Calculated properties

With rev-vdW-DF2, we obtain for rhombohedral ordered Cd0.5Zn0.5S (R3m) a formation energy from the elements of -0.73 eV/atom. With AMSET without the carriers' screening of phonons (r²SCAN's bands fitted to HSE06's, with spin-orbit coupling), we obtain for tetragonal Bi2Ba4Te (I-42d) (temperature: 900, bands: hse06, carriers: electrons, doping: 19) a μn at 900 K from AMSET of 2 cm² V⁻¹ s⁻¹, an AMSET electron mobility along the second-best axis at 900 K of 2 cm² V⁻¹ s⁻¹, a polar optical phonon (POP) fraction of intrinsic electron scattering at 900 K of 97 %, an electron POP scattering rate at 900 K (undoped crystal) of 469.2 per ps, an electron mobility at n = 10¹⁹ cm⁻³ and 900 K (AMSET) of 2 cm² V⁻¹ s⁻¹ and an electron conductivity σn at 900 K (10¹⁹ electrons/cm³, AMSET) of 3 S/cm. With Boltzmann equation in r²SCAN+U, we obtain for trigonal Ni11O12 (P3_112) (temperature: 300) a mean fractional phonon linewidth ⟨Γ/ω⟩ at room temperature from r²SCAN+U of 1.6 %. Calculations on tetragonal Cu2La2O5 (P4_2/m) (temperature: 300) with Boltzmann equation in PET-OMat, on a structure that the potential relaxed and DFT didn't (remark: without scattering by spins) yield a MLIP-BTE ⟨κ_lat⟩ at room temperature of 4.24 W/(m K), a MLIP-BTE lattice thermal conductivity κL in the best-conducting direction at room temperature of 4.56 W/(m K), a lowest directional lattice thermal conductivity at room temperature from the Boltzmann transport equation with a machine-learning interatomic potential of 4.08 W/(m K), a κph anisotropy ratio (max/min, 300 K, MLFF + BTE) of 1.12, an average isotopically pure lattice thermal conductivity at room temperature (BTE, machine-learning potential) of 4.24 W/(m K) and a MLIP lattice thermal conductivity in the a direction at room temperature from the phonon BTE of 4.08 W/(m K). Calculations on Li2MgSe2 (P3m1) with a fit to the RPA's screening (on r²SCAN's bands) yield a screening parameter of 1.16 Å⁻¹. Calculations on cubic AlZnOsTa (F-43m) (temperature: 300) with Boltzmann equation in r²SCAN yield an average lattice thermal conductivity at room temperature (r2SCAN) of 5.7 W/(m K), a smallest principal value of the lattice thermal conductivity tensor at room temperature from the Boltzmann transport equation with r²SCAN of 5.67 W/(m K), a ratio of largest to smallest principal lattice thermal conductivity at room temperature from the phonon Boltzmann equation at the r²SCAN level of 1.00, a mean relative phonon linewidth at room temperature (BTE, r2SCAN) of 1.60 % and a relative coherence contribution to the lattice thermal conductivity at room temperature (BTE, r2SCAN) of 4.81 %. Calculations on trigonal Al2Zn2SrGe2 (P-3m1) with r²SCAN yield a shear modulus of 36 GPa and an E of 89 GPa. Calculations on triclinic GaAgGe2AsP3 (P1) with r²SCAN yield a ρ_calc of 4.78 g/cm3, an energy relative to the most stable decomposition products of 44 meV atom⁻¹ and a cohesive energy Ec of 3.44 eV/atom. Calculations on cubic Au2Zr4B (Fd-3m) with GGA-PBEsol yield a ρ_calc of 9.89 g/cm3, an energy relative to the most stable decomposition products of 92 meV atom⁻¹ and a DOS(EF) of 1.03 per eV per atom. Calculations on monoclinic BaCoS2O8 (C2/m) with r²SCAN+U yield a cell volume per atom of 13.9 Å³/atom. Calculations on orthorhombic Sn3Os4Ru4W12Ta4Ti3 (Cmmm) with r²SCAN yield a ρ_calc of 16.04 g/cm3, an energy relative to the most stable decomposition products of 41 meV atom⁻¹, a cohesive energy Ec of 7.25 eV/atom and a DOS(EF) of 0.23 per eV per atom. Calculations on tetragonal GaCu2BSe4 (I-4) with HSE yield a calculated Eg^dir of 2.11 eV and a calculated band-gap energy (incl. SOC) of 2.04 eV. Calculations on KPtBi (P-6m2) with r²SCAN+rVV10 yield a cell volume per atom of 30.9 Å³/atom. Calculations on the orthorhombic CdMg2As2(010) surface (Ibca) with r²SCAN yield a surface energy per unit area of 0.74 J m-2. With r²SCAN, for the best-conducting or the mean polarisation, we obtain for tetragonal Ir2RbB2 (I4/mmm) a lowest plasmon energy ħω_p (highest-conductivity or averaged polarization) of 1.10 eV. Calculations on AlSn6O8 (F-43m) with Meep, on r²SCAN yield a wire-grid polarisation extinction ratio for 248 nm light of 21.3 dB and an optical transmission through the wire-grid polarizer (WGP) at 248 nm of 46 %. Calculations on monoclinic Zn2CdMgSb4 (P2_1) with r²SCAN yield a ρ_calc of 5.88 g/cm3, an energy relative to the most stable decomposition products of 23 meV atom⁻¹ and a cohesive energy Ec of 2.14 eV/atom. Calculations on hexagonal NbMgB4 (P6/mmm) with r²SCAN yield a K0 of 203 GPa. With r²SCAN, we obtain for hexagonal Hf4C3S (P6_3/mmc) a magnetization M of 0.00 Bohr magnetons per atom. With r²SCANh, we obtain for CaBiAlTiO6 (Pc) a cell volume per atom of 10.9 Å³/atom. With AMSET without the carriers' screening of phonons (r²SCAN's bands fitted to HSE06's, with spin-orbit coupling), we obtain for orthorhombic ZrPbS3 (Pnma) (temperature: 600, bands: hse06, carriers: electrons, doping: 19) a μn at 600 K from AMSET of 18 cm² V⁻¹ s⁻¹, an AMSET electron mobility along the second-best axis at 600 K of 15 cm² V⁻¹ s⁻¹, a polar optical phonon (POP) fraction of intrinsic electron scattering at 600 K of 99 %, an electron POP scattering rate at 600 K (undoped crystal) of 205.3 per ps, an electron mobility at n = 10¹⁹ cm⁻³ and 600 K (AMSET) of 16 cm² V⁻¹ s⁻¹ and an electron conductivity σn at 600 K (10¹⁹ electrons/cm³, AMSET) of 26 S/cm. Calculations on rhombohedral BeScCF (R-3m) with HSE yield a calculated Eg^dir of 3.10 eV. With r²SCAN, we obtain for rhombohedral Ni2Co3Fe3 (R-3m) a magnetization M of 2.00 Bohr magnetons per atom. With HSE, we obtain for orthorhombic PtSi2O5 (Pnma) a magnetization M of 0.00 Bohr magnetons per atom. With r²SCAN+U, we obtain for Ta2V4O9 (P-3c1) a Debye average elastic wave velocity (vm) of 3.51 km s⁻¹, a maximum speed of sound in any direction of 6.41 km s⁻¹, a speed of the slowest acoustic mode in its slowest direction of 2.93 km s⁻¹, a Zac (polycrystalline) of 43.4 MRayl and a Cahill minimum thermal conductivity κ_min at room temperature of 1.16 W/(m K). Calculations on Al4GeO8 (C2/m) with r²SCAN yield a calculated energy gap of 4.80 eV. With HSE, we obtain for Y3Mg3N5 (P63/mmc) a magnetization M of 0.00 Bohr magnetons per atom. With HSE06+D3, we obtain for MgTe (F-43m) a cell volume per atom of 32.1 Å³/atom. Experiment gives MgTe (P63mc) a volume of 32.42 Å³/atom (diffraction). Calculations on monoclinic VPdB5P6O26 (P2) (temperature: 300) with r²SCAN yield a lattice thermal conductivity along the c axis at room temperature (BTE, r2SCAN) of 14.65 W/(m K). With HSE, we obtain for orthorhombic Ga2Ca2O5 (Pbcm) a magnetization M of 0.00 Bohr magnetons per atom. Calculations on the rhombohedral IrPd3NaCs2Te6(0001) surface (R-3m) with r²SCAN+rVV10 yield an ionisation energy of 2.86 eV. Calculations on hexagonal ZnBe3V2 (P6_3/mmc) with r²SCAN yield a magnetization M of 0.00 Bohr magnetons per atom.